{"compound": "STeW", "space_group": "P-6m2", "system": "+1.2% (0001) biaxial strain", "method": "PBE+D3(BJ)", "lattice constant a [Å]": 3.351, "lattice constant c [Å]": 12.91, "density [g/cm³]": 9.085, "mean distance to the nearest neighbour [Å]": 2.580, "shortest distance from Te to its first shell of neighbours [Å]": 2.705, "longest distance from Te to its first shell of neighbours [Å]": 2.705}
{"compound": "AsIPbSr", "space_group": "Pmm2", "method": "PBE+D3(BJ)", "lattice constant a [Å]": 4.340, "lattice constant b [Å]": 5.015, "lattice constant c [Å]": 8.316, "density [g/cm³]": 4.556, "mean distance to the nearest neighbour [Å]": 2.940}
{"compound": "CoAgCu2Al6", "space_group": "P3m1", "method": "PBEsol", "lattice constant a [Å]": 4.138, "lattice constant c [Å]": 10.02, "density [g/cm³]": 5.095, "mean distance to the nearest neighbour [Å]": 2.422, "shortest distance from Al to its first shell of neighbours [Å]": 2.348, "longest distance from Al to its first shell of neighbours [Å]": 3.072}
{"compound": "C5Nb3W3", "space_group": "Cm", "system": "-1.6% (001) biaxial strain", "method": "r2SCAN", "lattice constant a [Å]": 5.316, "lattice constant b [Å]": 9.273, "lattice constant c [Å]": 5.431, "density [g/cm³]": 11.72, "mean distance to the nearest neighbour [Å]": 2.116, "shortest distance from Nb to its first shell of neighbours [Å]": 2.109}
{"compound": "AlGaP2", "space_group": "P3m1", "system": "under 1 GPa pressure", "method": "PBE", "lattice constant a [Å]": 3.868, "lattice constant c [Å]": 6.364, "density [g/cm³]": 3.196, "mean distance to the nearest neighbour [Å]": 2.372, "shortest distance from Al to its first shell of neighbours [Å]": 2.368, "longest distance from Al to its first shell of neighbours [Å]": 2.383}
{"compound": "AsIn5P4", "space_group": "R3m", "method": "PBEsol", "lattice constant a [Å]": 4.183, "lattice constant c [Å]": 51.24, "density [g/cm³]": 4.958, "mean distance to the nearest neighbour [Å]": 2.551}
{"compound": "AgAlMo3Nb3", "space_group": "Pmm2", "system": "uniaxial strain ε = +2.4% along [010]", "method": "r2SCAN", "lattice constant a [Å]": 5.067, "lattice constant b [Å]": 5.234, "lattice constant c [Å]": 5.041, "density [g/cm³]": 8.713, "mean distance to the nearest neighbour [Å]": 2.562, "shortest distance from Mo to its first shell of neighbours [Å]": 2.440}
{"compound": "C7GeSi8", "space_group": "Pm", "system": "uniaxial strain ε = +2.4% along [001]", "method": "r2SCAN", "lattice constant a [Å]": 5.522, "lattice constant b [Å]": 3.128, "lattice constant c [Å]": 10.89, "density [g/cm³]": 3.424, "mean distance to the nearest neighbour [Å]": 1.922, "shortest distance from Ge to its first shell of neighbours [Å]": 2.198}
{"compound": "O6Pb2TiZr", "space_group": "Amm2", "system": "+3% (001) biaxial strain", "method": "PBEsol", "lattice constant a [Å]": 8.172, "lattice constant b [Å]": 5.944, "lattice constant c [Å]": 5.791, "density [g/cm³]": 7.668, "mean distance to the nearest neighbour [Å]": 2.024, "shortest distance from Pb to its first shell of neighbours [Å]": 2.353}
{"compound": "GeO8Si3", "space_group": "P3", "method": "PBEsol", "lattice constant a [Å]": 5.067, "lattice constant c [Å]": 8.756, "density [g/cm³]": 2.430, "mean distance to the nearest neighbour [Å]": 1.626}
{"compound": "TiPdPt2Si3Ge", "space_group": "Pm", "system": "-2.25% uniaxial strain along [001]", "method": "PBEsol", "lattice constant a [Å]": 5.610, "lattice constant b [Å]": 3.602, "lattice constant c [Å]": 6.049, "density [g/cm³]": 9.527, "mean distance to the nearest neighbour [Å]": 2.451, "shortest distance from Pd to its first shell of neighbours [Å]": 2.422}
{"compound": "Be2MgZn2O5", "space_group": "Cm", "method": "PBEsol", "lattice constant a [Å]": 16.06, "lattice constant b [Å]": 2.984, "lattice constant c [Å]": 4.138, "density [g/cm³]": 4.386, "mean distance to the nearest neighbour [Å]": 1.760, "β of the conventional cell [°]": 104.9}
{"compound": "Ga3AlO6", "space_group": "R3", "system": "-1.2% uniaxial strain along [1-100]", "method": "PBEsol", "lattice constant a [Å]": 4.909, "lattice constant c [Å]": 13.38, "density [g/cm³]": 5.877, "mean distance to the nearest neighbour [Å]": 1.900, "shortest distance from Ga to its first shell of neighbours [Å]": 1.912, "longest distance from Ga to its first shell of neighbours [Å]": 2.109}
{"compound": "CuInI4", "space_group": "P-3m1", "system": "-2.4% biaxial strain in the (0001) plane", "method": "PBE+D3(BJ)", "lattice constant a [Å]": 3.992, "lattice constant c [Å]": 26.74, "density [g/cm³]": 6.175, "mean distance to the nearest neighbour [Å]": 2.913, "shortest distance from Cu to its first shell of neighbours [Å]": 2.778, "longest distance from Cu to its first shell of neighbours [Å]": 2.781}
{"compound": "Tl2InGaSe4", "space_group": "I-42m", "system": "+4.5% uniaxial strain along [001]", "method": "PBE", "lattice constant a [Å]": 8.167, "lattice constant c [Å]": 7.068, "density [g/cm³]": 6.405, "mean distance to the nearest neighbour [Å]": 2.757, "shortest distance from Se to its first shell of neighbours [Å]": 2.490, "longest distance from Se to its first shell of neighbours [Å]": 2.674}
{"compound": "Au3RbSe2", "space_group": "P-3m1", "method": "PBE", "lattice constant a [Å]": 6.284, "lattice constant c [Å]": 5.636, "density [g/cm³]": 7.189, "mean distance to the nearest neighbour [Å]": 2.695, "measured": "a = 6.112, c = 5.224 Å (diffraction)"}